As measured, MnCoGe (hexagonal Ni2In-type, P63/mmc) has a = 4.087, c = 5.316 Å (X-ray diffraction). With DFT-PBEsol, we obtain for hexagonal MnCoGe (P6₃/mmc, No. 194) (biaxial ε_∥ = -1%, (0001) plane) a lattice parameter a of 3.982 Å, a lattice parameter c of 5.048 Å, a ρ of 8.934 g/cm3, an average distance from each atom to its closest neighbor of 2.374 Å, a minimum distance from Co to its nearest neighbors of 2.299 Å and a longest Co–X distance (X = first-shell neighbor) of 2.623 Å.
Calculations on monoclinic MnBi₂Se₄ (C2/m, No. 12) (biaxial ε_∥ = -1.5%, (001) plane) with DFT (r2SCAN) yield a net magnetic moment μ of 0.71 Bohr magnetons per atom.
With DFT-PBE, we obtain for tetragonal WAl (P4/mmm, No. 123) (at the lattice parameters of TiAl) a DOS within ~0.2 eV of E_F of 0.808 states/eV per atom, a mean magnitude of the group velocity on the Fermi surface of 5.702 10⁵ m/s, an elastic constant C11 of 282.8 GPa, an elastic constant C12 of 66.61 GPa, an elastic constant C13 of 135.2 GPa and an elastic constant C33 of 200.7 GPa.
With MACE-MPA-0 (machine-learned potential), we obtain for tetragonal LuTaO₄ (I-4m2, No. 119) an elastic constant C44 of 31.11 GPa, a Hill-averaged Poisson ratio of 0.369, a polycrystalline longitudinal sound velocity of 5.401 km/s, a S-wave velocity of the polycrystalline material of 2.459 km/s and an elastic-constant Debye temperature T_D of 338.8 K.